tetragonal Ga2SrTe4 [I422] was studied in HSE, where its theoretical band-gap energy equals 1.06 eV. Experiment gives Ga2SrTe4 (I4/mcm) a band gap of 0.93 eV (powder, 295 K, diffuse reflectance).